vacancy-ordered double perovskite Cs2TeBr6 was studied in vdW-DF-cx, where its computed electronic band gap equals 1.90 eV. Experimentally, it has an optical gap of 2.2 eV (optical).
Within DFT-PBEsol, rock-salt NaCl (using the r²SCAN-relaxed structure) (remark: on the structure from r²SCAN) is found to have an optical permittivity ε_opt of 2.56. When it is measured, the electronic permittivity is 2.35.
Within B3LYP, CoCO3 (R-3c) is found to have a formation energy of -1.53 eV per atom. Measurements on CoCO3 (R-3c) find a formation enthalpy of -722.7 kJ/mol (powder, 298 K, tabulated standard enthalpy of formation).
α-NaVO3 (C2/c) was studied in LAK, where its formation energy equals -2.56 eV per atom. Measurements on it find a formation enthalpy of -1147 kJ/mol, or -2.378 eV/atom (monoclinic, 298 K).
Within DFT-PBE, HgCr2S4 (Fd-3m) (remark: the same as without the splitting, since it is a metal in PBE) is found to have a highest Γ-point phonon frequency including LO-TO splitting of 360 cm⁻¹.
Within HSE06+D3, hexagonal perovskite Ba5Nb4O15 is found to have a computed Eg^dir of 4.29 eV. As measured, Ba5Nb4O15 (P-3m1) has a smallest direct gap of 3.9 eV (powder, diffuse reflectance).
Within DFT-r2SCAN, δ3-MoN is found to have an isotropic modulus of rigidity of 202 GPa, an E (polycrystalline average) of 510 GPa, a Poisson's ratio (polycrystalline average) of 0.263, a C11 of 550 GPa, a C12 of 250 GPa and a C13 of 224 GPa. In the lab, it shows a shear modulus of 190 GPa (ultrasonic sound velocities).
berthierite (FeSb2S4) was studied in rVV10, where its P-wave velocity equals 4.21 km s⁻¹, its transverse elastic wave velocity equals 2.33 km s⁻¹ and its TD equals 278 K. In experiments on it, the Debye temperature is 247 K (orthorhombic berthierite, ceramic, calorimetric, heat capacity below 6 K).
Ba4B11O20F (Cmc2_1) was studied in revPBE+D3, where its volume per atom equals 12.3 Å^3/atom. Experiment gives Ba4B11O20F (Cmc21) a volume of 12.04 Å³/atom (296 K, diffraction).
Bi2Hg3S2Cl8 (C2/m) was studied in B3LYP, where its formation energy equals -0.74 eV per atom.
V2C (Pbcn) was studied in DFT-HSE06, where its formation energy equals -0.61 eV per atom. In experiments on V2C (phase not stated), the formation enthalpy is -147.4 kJ/mol.
rock-salt TaC (Fm-3m) was studied in r2SCAN+D3, where its cell length a equals 4.448 angstrom. As measured, it has a = 4.453 Å (B1 (NaCl type)).
Within DFT-PBE, LiCuVO4 (Imma) is found to have a cell length a of 5.662 angstrom, a b-axis lattice constant of 5.762 angstrom and a c-axis lattice parameter of 9.212 angstrom. When LiCuVO4 (Imma) is measured, a = 5.648, b = 5.786, c = 8.694 Å (single crystal, 1.6 K, single-crystal neutron diffraction, on the paper's own axes).
rock-salt RbI (Fm-3m) was studied in DFT (LDA), where its P-wave velocity equals 2.42 km s⁻¹, its transverse elastic wave velocity equals 1.26 km s⁻¹ and its TD equals 107 K. When it is measured, the longitudinal speed of sound is 2.245 km/s (298 K), the transverse speed of sound is 1.198 km/s (298 K) and the Debye temperature is 103 K (from elastic constants).
CsCl-type CsBr (Pm-3m) was studied in vdW-DF2, where its volume per atom equals 42.8 Å^3/atom.
Within rVV10, LiYF4 (I4_1/a) (remark: without LO-TO splitting) is found to have a highest-frequency Γ mode without LO–TO splitting of 472 cm⁻¹. Experiment gives LiYF4 (I41/a) a highest zone-centre phonon of 447 cm⁻¹ (Raman).